Calculated properties

Sc3CoB2C2 (space group Imm2) was studied in PET-OMat-S (machine-learned potential), where its bulk modulus B equals 154 GPa.

MgO2Sn (space group Pm) was studied in PBE+D3(BJ) (remark: doubtful), where its m_h* (harmonic average over directions) equals 2.531 m₀.

Ba2O6PbSn (space group P4/mmm) was studied in PBEsol, where its a-axis lattice constant equals 4.201 angstrom, its c equals 8.411 angstrom, its ρ_calc equals 7.794 g/cc, its mean nearest-neighbor separation equals 2.248 angstrom, its d_min(Ba–first shell) equals 2.939 angstrom and its first-shell Ba bond distance (max.) equals 3.005 angstrom.

ScYAlN3 (space group P3m1) was studied in PBEsol, where its heat of formation equals -1.6 eV atom⁻¹.

F6K2Si (space group Fm-3m) (under biaxial strain of -1% in the (111) plane) was studied in HSE06@PBE, where its theoretical minimum direct energy gap equals 10.51 eV. In experiments on unstrained F6K2Si (Fm-3m), the optical gap is 9.6 eV (powder, 7.3 K, exciton peak in synchrotron VUV luminescence excitation spectrum).

Within PET-OMat-S+D3(BJ) (machine-learned potential), GaO3Sc (space group C2/m) (uniaxially strained by -3% along [100]) is found to have a V/N of 12 A^3/atom.

CoO6Sr2V (space group P4/mmm) was studied in PET-OMat-S (machine-learned potential), where its V/N equals 12 A^3/atom.

BiO3Sc (space group Cc) was studied in r2SCAN (remark: doubtful), where its theoretical minimum direct energy gap equals 3.276 eV.

Within PBEsol, KBiTi2O6 (space group P4/mmm) is found to have a V/N of 12 A^3/atom.

Within PET-OMAD-S (machine-learned potential), WMoRu6 (space group P-6m2) is found to have a bulk modulus B of 304 GPa.

C2CaMnO6 (space group R-3) was studied in PBEsol, where its ρ_calc equals 3.226 g/cc, its mean nearest-neighbor separation equals 1.488 angstrom, its a-axis lattice constant equals 4.878 angstrom, its c equals 16.11 angstrom and its Mn-site bond length averaged over the 6 nearest neighbours equals 2.160 angstrom. Experiment gives C2CaMnO6 (R-3) a density of 3.12 g/cm³ (kutnohorite) and a = 4.873, c = 16.349 Å (kutnahorite (dolomite type)).

AsGa3InP3 (space group Cm) (under biaxial strain of -3% in the (001) plane) was studied in HSE06@PBE, where its theoretical minimum direct energy gap equals 1.673 eV.